Calculated properties

According to DFT (PBEsol), a (001)-oriented film of titanium disilicide (slab thickness of about 7 Å) has a workfunction of 4.5 eV.
At the DFT (PBE) level, the (001) surface of CrB-type niobium monoboride in Cmcm, no. 63 (thickness t = 9.5 Å) shows a workfunction of 3.4 eV. As measured, NbB (Cmcm) has a work function of 3.58 eV (extrapolated to 0 K from linear high-temperature dependence).
According to r2SCAN meta-GGA, the (110) surface of Heusler Ru2SnTi in Fm-3m, no. 225 (thickness t = 8.8 Å) has a workfunction of 4.3 eV.
According to r2SCAN meta-GGA, the (10-10) surface of nickel monoaluminide in R-3m, no. 166 (thickness t = 6.3 Å) has a workfunction of 4.4 eV. When NiAl (CsCl structure (B2), Pm-3m) is measured, the work function is 4.81 eV ((110) face, photoemission low-energy cutoff).
According to DFT (PBEsol), the (11-20) surface of C2WZr in P-6m2, no. 187 (thickness t = 9.1 Å) has a workfunction of 3.4 eV.
At the DFT (PBEsol) level, the (001) surface of pyrite-type PtBi2 in Pa-3 (10.1 Å film) shows a workfunction of 4.1 eV.
At the DFT (PBE) level, a (101)-oriented film of Al2Cu (ca. 8 Å thick, outermost copper exchanged for rhodium) shows a workfunction of 4.6 eV.
According to DFT (PBEsol), the (100) surface of NbNi3 in Pmmn (6.3 Å film) has a workfunction of 4.8 eV.
At the DFT (PBE) level, the (110) surface of Ta in Im-3m (11.6 Å film) shows a workfunction of 4.9 eV. In experiments on it, the work function is 4.8 eV (single crystal, (110) face, linear temperature fit extrapolated to 0 K, thermionic emission).
At the DFT (PBEsol) level, the (11-20) surface of RhTi in P-6m2, no. 187 (thickness t = 7.1 Å) shows a workfunction of 4.0 eV.
According to DFT (PBE), the (110) surface of Al2NiRu in P4/mmm, no. 123 (thickness t = 4.2 Å) has a workfunction of 4.7 eV.
According to DFT (PBEsol), the (100) surface of Co2FeP2W in Pmn2_1, no. 31 (thickness t = 7.2 Å) has a workfunction of 4.9 eV.
According to r2SCAN+D4, the (001) surface of aluminium (thickness t = 10.0 Å) has a workfunction of 4.4 eV. As measured, it has a work function of 4.41 eV (fcc, (001) face).
According to optB88-vdW, the (001) surface of Al12Nb in Im-3, no. 204 (thickness t = 3.8 Å) has a workfunction of 4.5 eV.
At the DFT (PBE) level, the (100) surface of GeNi2Si in Pmn2_1, no. 31 (thickness t = 6.7 Å) shows a workfunction of 4.7 eV.
According to DFT (PBE), the (10-10) surface of ε-tantalum(III) nitride in P-62m, no. 189 (thickness t = 10.6 Å) has a workfunction of 3.8 eV. In experiments on TaN (phase not stated), the work function is 4.3 eV (film, approximate, gate metal).
At the DFT-LDA level, the (010) surface of CN2Ti2V in Immm, no. 71 (thickness t = 8.3 Å) shows a workfunction of 3.7 eV.
According to DFT-LDA, the (110) surface of GeSiTi in F222, no. 22 (thickness t = 8.4 Å) has a workfunction of 4.3 eV.
At the DFT-LDA level, the (11-20) surface of hexagonal FeTe in P63/mmc (8.0 Å film) shows a workfunction of 4.8 eV. Experimentally, FeTe (P4/nmm) has a work function of 4.43 eV (film, 10 layers, (001) face, UPS).
According to PBEsol+D3(BJ), As substituting for S in a sheet of GaSBr (25% As) (remark: doubtful) has a workfunction of 5.8 eV.
At the DFT (PBEsol) level, the (11-20) surface of Bi2NiPd in P-3m1, no. 164 (thickness t = 8.5 Å) shows a workfunction of 4.4 eV.
At the DFT-LDA level, the (110) surface of β-LiAl in Fd-3m (8.9 Å film) shows a workfunction of 4.2 eV.
According to DFT (PBE), a (10-10)-oriented film of CdNiSn2 (ca. 7 Å thick, in the ordered crystal's own setting, outermost Sn sites occupied by Ge) has a workfunction of 4.2 eV.
At the r2SCAN meta-GGA level, a (100)-oriented film of iridium monosilicide (ca. 8 Å thick, outermost silicon exchanged for copper) shows a workfunction of 4.9 eV.